titanium niobium vanadium oxide (Ti₂NbVO₈) [P1, No. 1], neutral oxygen vacancy (Vac_O) (next to 2 Nb and 1 Ti), 36-atom cell, from the pure elements
functional: LDA
E_f: 5.73 eV

iron nickel boride (FeNiB₂) [Pmn2₁, No. 31], (100) face, 9.2 Å film
functional: RPBE
remark: doubtful
workfunction: 4.93 eV

aluminum gallium nitride (AlGa₂N₃) [Fmm2, No. 42]
functional: PBEsol0
calculated min. direct gap: 3.634 eV
measured: AlGa2N3 (alloy, P63mc): band gap = 4.09 eV (film, photoluminescence peak)

o-hafnium oxide [Pca2₁, No. 29]
functional: LDA
remark: doubtful: it includes the strain energy of another functional's geometry
formation energy per atom: -3.96 eV atom⁻¹
measured: HfO2 (phase not stated): formation enthalpy = -271.5 kcal/mol (298 K)

Cu₂GaBSe₄ [I-4, No. 82], (100) face, 10.8 Å film
functional: PBEsol
⟨dNN⟩: 2.161 Å
separation of the film's two opposite outermost atomic planes: 11.10 Å
closest atom–atom distance: 1.937 Å

Heusler MnNi2Sb [Fm-3m]
functional: PBEsol
formation energy per atom: -0.12 eV atom⁻¹

cubic indium phosphide [F-43m, No. 216], (110) face, 10.4 Å film
functional: PBEsol
calculated min. direct gap: 1.118 eV
measured: bulk InP (sphalerite, F-43m): band gap = 1.3 eV

Mg₂SnSiN₄ [I-4, No. 82], (100) face, 11.8 Å film
functional: PBE
surface energy γ: 2.76 J/m^2

intermetallic WMo [Cmmm, No. 65], (010) face, 8.9 Å film
functional: LDA
workfunction: 4.68 eV

Zn₂SnGeO₆ [R3, No. 146], neutral tin vacancy (VSn), 40-atom cell
functional: PBEsol
average outward breathing displacement of the defect's nearest neighbours: 0.129 Å
displacement d_max of the most displaced host atom: 0.473 Å

tin germanide (SnGe) [P6₃mc, No. 186], arsenic atom occupying a germanium lattice site (AsGe), 1 in 24
functional: PBE
a-axis lattice constant: 4.399 Å
c: 7.188 Å
average distance from the impurity site to the 4 nearest atoms: 2.746 Å
relative change in mean atomic volume: 0.435 %

HZO [Pc, No. 7]
functional: RPBE
calculated min. direct gap: 4.280 eV

D022 NbNi₃, (100) face, 3.6 Å film
functional: PBEsol
workfunction: 4.62 eV

NaNbO3 [R3c], (11-20) surface, 11.0 Å film
functional: PBEsol
CBM depth below vacuum: 3.93 eV

TiMoN2 [P-3m1], O substituting for N, 1 in 18
functional: PBEsol
ΔE_sub: -1.67 eV

MgZnAsCl [P3m1, No. 156]
functional: PBE+D3(BJ)
remark: without LO-TO splitting
top zone-centre optical mode: 306 1/cm

AlB₃P₄ [C2/m, No. 12], sheet, 1 layer
functional: rVV10
ionization energy: 5.43 eV

Bi3SbTe6 [Pm], sheet, 1 layer
functional: PET-MAD-S 1.6+D3(BJ) (machine-learned potential)
cleavage energy Ecl: 0.33 J/m^2

Zr₂CN [P4/mmm, No. 123], (110) face, 9.2 Å film
functional: PET-MAD-S 1.6 (machine-learned potential)
surface energy γ: 1.61 J/m^2

MgCdZn2O4 [P3m1], neutral Zn-on-Cd antisite, 32-atom cell
functional: PBEsol
average outward breathing displacement of the defect's nearest neighbours: -0.175 Å
displacement d_max of the most displaced host atom: 0.217 Å

NaLiO₈Cl₂ [Amm2, No. 38], (010) face, 3.4 Å film
functional: PBE
calculated band gap: 5.25 eV

zinc cobalt bromide (ZnCoBr₄), sheet
functional: r2SCAN
a-axis lattice constant: 3.749 Å
⟨dNN⟩: 2.597 Å
z_max − z_min of the atomic positions: 2.913 Å
mean nearest-neighbour (NN) distance of cobalt for a coordination number of 6: 2.594 Å
mean nearest-neighbour (NN) distance of zinc for a coordination number of 6: 2.614 Å

rutile magnesium fluoride [P4₂/mnm, No. 136], neutral magnesium vacancy (VMg), under +1.5% of biaxial strain in the (001) plane, 24-atom cell
functional: revPBE
calculated maximum bandgap in the neighbourhood of the Fermi energy: 7.401 eV
calculated gap between the highest occupied and lowest unoccupied levels: 0.000 eV
measured: undoped MgF2 (P42/mnm): band gap = 12.4 eV (reflectance)

orthorhombic platinum silicide, (100) face, 11.2 Å film
functional: PBE
average DOS within approximately ±0.2 eV of the Fermi level: 0.281 states/eV per atom

Zn₄GeSiO₈ [I-4, No. 82]
functional: PBEsol
a-axis lattice constant: 7.085 Å
c: 6.541 Å

Na₂Cu₂TeO₆ [C2/m, No. 12], phosphorus atom occupying an oxygen lattice site (PO) (4-fold site), 1 in 24
functional: r2SCAN
calculated maximum bandgap in the neighbourhood of the Fermi energy: 0.585 eV
calculated gap between the highest occupied and lowest unoccupied levels: 0.585 eV

moganite (silica) [C2/c, No. 15], (001) face, 10.3 Å film
functional: rigid-ion Morse (force field)
remark: doubtful
surface energy γ: 2.37 J/m^2
measured: SiO2 (phase not stated): mean surface energy = 0.287 J/m² (surface free energy in vacuo)

Ga₂TeSe [P-3m1, No. 164], sheet, 2 layers
functional: r2SCAN+D4
remark: doubtful
ionization energy: 5.74 eV

C54 titanium disilicide [Fddd, No. 70], (010) face, 12.3 Å film
functional: PET-MAD-S 1.6 (machine-learned potential)
surface energy γ: 2.02 J/m^2

ScGe₂SbTe₅ [P3m1, No. 156], selenium atom occupying a tellurium lattice site (SeTe) (next to 3 Sb), 1 in 20
functional: LDA
calculated maximum bandgap in the neighbourhood of the Fermi energy: 0.258 eV
calculated gap between the highest occupied and lowest unoccupied levels: 0.258 eV

In₄GaP₂Sb₃ [Cm, No. 8]
functional: LDA
formation energy per atom: -0.11 eV atom⁻¹

body-centered cubic vanadium, (110) face, 12.7 Å film
functional: EAM (force field)
surface energy γ: 2.12 J/m^2
measured: V (bcc, Im-3m): mean surface energy = 2.5 J/m²